{"compound": "RbLiBr2", "space_group": "Immm", "system": "at 3 GPa", "method": "DFT (PBEsol)", "volume [Å³/atom]": 27, "experimental value": "RbLiBr2 (Cmcm) at ambient pressure: volume 31.56 Å³/atom (diffraction)"}
{"compound": "Be₂CdZn₂S₅", "space_group": "R3m, #160", "system": "(112̄0)-plane biaxial strain: +3%", "method": "DFT (PBEsol)", "lowest optical phonon at the zone centre (negative if imaginary) [cm⁻¹]": 44.59}